Computed values

BaCu2SnS4 (P3121) was studied in r2SCAN with spin-orbit coupling, where its band gap with spin-orbit coupling in r2SCAN equals 0.74 eV. When it is measured, the band gap is 1.88 eV (UV-vis diffuse reflectance).

CdAl2SiSb4 (I-42m) was studied in r2SCAN with spin-orbit coupling, where its band gap with spin-orbit coupling in r2SCAN equals 0.97 eV.

Within r2SCAN with spin-orbit coupling, InClF2 (C222_1) is found to have a band gap with spin-orbit coupling in r2SCAN of 3.28 eV.

Within r2SCAN with spin-orbit coupling, Ac2ScAlO6 (actinium scandium aluminum oxide) (R-3) is found to have a band gap with spin-orbit coupling in r2SCAN of 4.81 eV.

Within r2SCAN with spin-orbit coupling, Cs2PtTe2S (P-1) is found to have a band gap with spin-orbit coupling in r2SCAN of 1.12 eV.

HgF2·H2O (P2_1/c) was studied in r2SCAN with spin-orbit coupling, where its band gap with spin-orbit coupling in r2SCAN equals 1.65 eV.

K3In2AlTe6 (I4/mcm) was studied in r2SCAN with spin-orbit coupling, where its band gap with spin-orbit coupling in r2SCAN equals 1.37 eV.